{"compound": "cubic ScNbCo4 intermetallic", "space_group": "F-43m, #216", "method": "AM05", "remark": "doubtful: it includes the strain energy of another functional's geometry", "ΔEf [eV/atom]": -0.23}
{"compound": "C4H7I2NS2", "space_group": "Cc", "system": "+2.4% uniaxial strain along [010]", "method": "PBEsol", "mean atomic volume [Å³ per atom]": 15.5, "measured": "unstrained C4H7I2NS2 (Cc): volume 15.58 Å³/atom (293 K, diffraction)"}
{"compound": "trigonal Cd6Zn2Se5Te3", "space_group": "P3m1, #156", "system": "+2.25% shear strain between [0001] and [1-100]", "method": "Stillinger-Weber (force field)", "strain energy per atom [meV per atom]": 1.026, "shearing stress [GPa]": 0.515}
{"compound": "BaSrSn4", "space_group": "P2/m", "method": "WC", "calculated band-gap energy [eV]": 0.00}
{"compound": "cubic calcium indium fluoride (CaInF6)", "space_group": "Fm-3m, #225", "system": "+3% biaxial strain in the (001) plane", "method": "MACE-MPA-0 (machine-learned potential)", "mean atomic volume [Å³ per atom]": 23.4}
{"compound": "hexagonal magnesium selenide", "space_group": "P6_3/mmc, #194", "method": "rev-vdW-DF2", "bulk elastic modulus [GPa]": 50, "measured": "MgSe (Fm-3m): bulk modulus 62.8 GPa (powder, energy-dispersive X-ray diffraction under pressure)"}
{"compound": "LuCu2O4", "space_group": "I41/a", "system": "-2% uniaxial strain along [001]", "method": "r2SCAN", "mean atomic volume [Å³ per atom]": 10.5}
{"compound": "tetragonal Fe8Ag intermetallic", "space_group": "I4/mmm, #139", "method": "PET-OMat-S (machine-learned potential)", "frequency of the lowest Γ-point optical mode (negative values denote imaginary frequencies) [1/cm]": 80.84}
{"compound": "tetragonal tantalum monosulfide", "space_group": "I4_1md, #109", "method": "HSE06", "calculated band-gap energy [eV]": 0.00}
{"compound": "trigonal Sc3Pd2Cu intermetallic", "space_group": "P-3m1, #164", "method": "MACE-MPA-0 (machine-learned potential)", "mean atomic volume [Å³ per atom]": 17.9}
{"compound": "tetragonal PrSCl", "space_group": "P4/nmm, #129", "method": "B3LYP", "magnetic moment per atom [Bohr magnetons per atom]": 0.67}
{"compound": "hexagonal zirconium tin phosphide (Zr2SnP)", "space_group": "P6_3/mmc, #194", "method": "LDA", "N(E) within ~0.2 eV of EF [states/eV per atom]": 0.712}
{"compound": "VCo4Ga3", "space_group": "Cmcm", "system": "at 10 GPa", "method": "SevenNet-0 (machine-learned potential)", "mean atomic volume [Å³ per atom]": 11.4}
{"compound": "P", "space_group": "R-3m", "method": "rev-vdW-DF2", "mean atomic volume [Å³ per atom]": 18.1, "measured": "P (Cmce): volume 19.03 Å³/atom (293 K, diffraction)"}
{"compound": "triclinic C22H15Br2O6P", "space_group": "P1, #1", "method": "HSE06+D3(BJ)", "remark": "doubtful", "orientationally averaged effective hole mass (harmonic average) [m_e]": 3.175}
{"compound": "MoPd3Si5", "space_group": "P3m1", "method": "r2SCAN", "N(E) within ~0.2 eV of EF [states/eV per atom]": 0.431, "arithmetic mean of the Voigt and Reuss shear moduli [GPa]": 26.10, "Young's modulus (Voigt–Reuss–Hill average) [GPa]": 73.82, "C11 [GPa]": 176.9, "C12 [GPa]": 119.8, "C13 [GPa]": 125.7}
{"compound": "tetragonal gadolinium silicide (Gd3Si2)", "space_group": "P4/mbm, #127", "method": "HSE06", "calculated band-gap energy [eV]": 0.00}
{"compound": "tetragonal Ti2Co3Al intermetallic", "space_group": "P4/mmm, #123", "system": "-0.75% biaxial strain in the (001) plane", "method": "PBEsol", "a-axis length [Å]": 2.884, "c [Å]": 8.781, "mass density [g cm⁻³]": 6.810, "mean distance to the closest neighbouring atom [Å]": 2.499, "shortest bond length from Al to its first coordination sphere [Å]": 2.501, "maximum first-shell Al–neighbour separation r_max [Å]": 2.501}
{"compound": "monoclinic Sc6SnGeS4", "space_group": "C2/m, #12", "method": "HISS", "N(E) within ~0.4 eV of EF [states/eV per atom]": 0.373}
{"compound": "rhombohedral Ga3AlNAs3", "space_group": "R3m, #160", "method": "PET-MAD-S 1.6 (machine-learned potential)", "ΔEf [eV/atom]": -0.28}
{"compound": "MgZn2O3", "space_group": "P-3m1", "system": "+1.6% biaxial strain in the (0001) plane", "method": "HSE06", "strain perpendicular to the (0001) plane [%]": -1.031}
{"compound": "WMn2Ge", "space_group": "P4/mmm", "system": "+0.75% biaxial strain in the (001) plane", "method": "r²SCAN-L", "optical reflectance for 589 nm light [%]": 63.83, "refractive index at 589 nm": 3.959, "imaginary part of the refractive index at 589 nm": 4.380, "refractive index at 193 nm": 1.511, "imaginary part of the refractive index at 193 nm": 2.766}
{"compound": "monoclinic Al6N3As2Sb", "space_group": "Cm, #8", "method": "r2SCAN", "remark": "doubtful", "N(E) within ~0.4 eV of EF [states/eV per atom]": 0.110}
{"compound": "tetragonal Co4PtAl5 intermetallic", "space_group": "P4/mmm, #123", "system": "+1.6% biaxial strain in the (001) plane", "method": "PBEsol", "N(E) within ~0.2 eV of EF [states/eV per atom]": 0.502, "strain energy per atom [meV per atom]": 5.105, "direction-averaged in-plane stress σip (positive for tension) [GPa]": 4.005}